First-principles data

When sulfur at the arsenic position (S_As) (site 1 of 2) in In₄NAs₃ (#38) (substitution level 1/12) is calculated with HSE06, the energy of substitution is -1.0 eV.
When Ni₄Sr₄Sb₃AsN₂ (#1) is calculated with HSE06, the N(E) within ~0.4 eV of EF is 0.415 states/eV per atom.
We ran HSE06@PBE on YLuTa2O8 (C2) and found that its theoretical maximum bandgap in the neighbourhood of the Fermi energy is 6.008 eV and its theoretical energy gap between occupied and unoccupied states is 6.008 eV.
When RhLaPF(1 0 0) (#129) (9.7 Å slab) is calculated with r²SCAN, the γ_surf is 1.2 J/m².
When Cu3Au-type Mn₃Ge is calculated with r²SCAN, the N(E) within ~0.4 eV of EF is 0.751 states/eV per atom, the spin polarization ratio near the Fermi energy is -31.89 % and the maximum site-projected spin moment is 3.225 μ_B. As measured, it has an ordered moment of 0.87 μB (powder, for Mn, saturation magnetisation per Mn).
When WNb₈(1 1 0) (#139) (6.9 Å slab) is calculated with GAM (remark: doubtful: it includes the strain energy of another functional's geometry), the γ_surf is 2.7 J/m².
When hafnium at the niobium position (Hf_Nb) in Nb₂FeBa₃O₉ (#164) (substitution level 1/6) is calculated with r2SCAN+rVV10 (remark: doubtful: it includes the strain energy of another functional's geometry), the energy of substitution is -2.2 eV.
We ran PBEsol on a film with its surfaces parallel to the (110) planes of MnTaTi (slab thickness of about 11 Å) and found that its unit-cell edge length a is 4.275 Å, its b-axis lattice constant is 9.511 Å, its average nearest-neighbour interatomic distance is 2.496 Å and its thickness excluding van der Waals radii is 8.470 Å.
When ordered Cd₀.₂₅Zn₀.₇₅Se₀.₅Te₀.₅(112̄0) (#156) (4.2 Å slab) is calculated with HSE06, the CBM depth below vacuum is 2.9 eV.
When CdK₂Cl₂Br₂ (#139) is calculated with PBEsol, the cell volume per atom is 31 Å3/atom.
When a neutral hydrogen interstitial (Hᵢ) in Ga₂AgSc₂ (#127) (cell size N_atoms = 30) is calculated with PBEsol, the N(E) within ~0.4 eV of EF is 0.580 states/eV per atom.
We ran r2SCAN+rVV10 on Ga₂IrV₃Zr₂ (#44) and found that its N(E) within ~0.4 eV of EF is 0.942 states/eV per atom, its spin polarization ratio near the Fermi energy is 17.37 % and its maximum site-projected spin moment is 2.157 μ_B.